DFT results

OFR2 gives Mg3Lu4Ga (space group P4/mmm) a power reflection coefficient at 589 nm of 57.07 %, a refractive index at 589 nm of 2.365, an imaginary part of the refractive index at 589 nm of 3.273, a refractive index at 193 nm of 1.213 and an imaginary part of the refractive index at 193 nm of 2.035. DFT (r2SCAN) gives PtPd2Cu9 (space group P4/mmm) (-3% uniaxial strain along [100], other dimensions held) (remark: doubtful) a strain-induced change in total energy of 8.348 meV per atom. DFT (r2SCAN) gives AuCu$_{3}$Sn$_{4}$ (space group P-3m1, #164) (-1% axial strain in the [11-20] direction) a theoretical E$_{gap}$ of 0.00 eV. hybrid DFT (HSE06) predicts that CaPd$_{4}$O$_{8}$ (space group R-3m, #166) has a theoretical E$_{gap}$ of 0.00 eV. rSCAN predicts that CaB$_{6}$ (space group Pm-3m, #221) (remark: doubtful: it includes the strain energy of another functional's geometry) has a ΔH$_{f}$ of -0.47 eV atom⁻¹. In the lab, it shows a formation enthalpy of -28.6 kcal/mol (298 K). DFT-PBEsol predicts that LaZn$_{2}$GaAl (space group Imm2, #44) has an average volume per atom of 19.1 Å3/atom. SevenNet-0 (machine-learned potential) predicts that Sr$_{2}$LaSnO (space group P4/mmm, #123) has a Hill-averaged shear modulus G$_{H}$ of 21.14 GPa, a Young's modulus E in the Hill approximation of 55.67 GPa, an elastic modulus C$_{11}$ of 71.28 GPa, an elastic modulus C$_{12}$ of 30.84 GPa, an elastic modulus C$_{13}$ of 39.14 GPa and an elastic modulus C$_{33}$ of 107.2 GPa. PET-OMAD-S (machine-learned potential) gives ZrZnPbAl (space group Pmmm) (-2.4% biaxial strain in the (001) plane) an average volume per atom of 18.8 Å3/atom. r²SCAN+D3(BJ) predicts that C4H5N3S (space group P-1) has a unit-cell parameter a of 6.453 Å, a lattice constant b of 6.462 Å, a ρ of 1.554 g/cm3 and an average nearest-neighbor distance of 1.176 Å. Experiment gives it a = 6.456, b = 6.558, c = 6.791 Å (single crystal, 113 K, single-crystal X-ray diffraction, on the paper's own axes). DFT (LDA) gives MoS$_{2}$ (space group P4$_{2}$/mnm, #136) an average DOS within approximately ±0.2 eV of the Fermi level of 0.647 states/eV per atom. DFT-PBEsol gives Na$_{2}$BeGeSb$_{2}$ (space group P3m1, #156) an imaginary part of the refractive index at 193 nm of 2.090. N12 gives IrGe$_{4}$ (space group P3$_{1}$21, #152) ((0001)-plane biaxial strain: -4.5%, cell clamped out of plane) an average DOS within approximately ±0.4 eV of the Fermi level of 0.254 states/eV per atom. DD-r²SCANH predicts that C$_{8}$H$_{10}$FNO (space group P-1, #2) has a theoretical E$_{gap}$ of 5.84 eV. DFT (r2SCAN) predicts that InGaSTe (space group Ima2, #46) (at p = 6 GPa) (remark: doubtful) has a minimum distance from Ga to its nearest neighbors of 3.095 Å. PET-OMat-S+D3(BJ) (machine-learned potential) gives C$_{2}$N$_{2}$ (space group Pbca, #61) ((001)-plane biaxial strain: +2%, cell clamped out of plane) a strain-induced change in total energy of 0.599 meV per atom and a mean in-plane stress (negative in compression) of 0.194 GPa. WC gives PtAlIn (space group P4/nmm) (+2.25% uniaxial strain along [100]) an average DOS within approximately ±0.2 eV of the Fermi level of 0.391 states/eV per atom.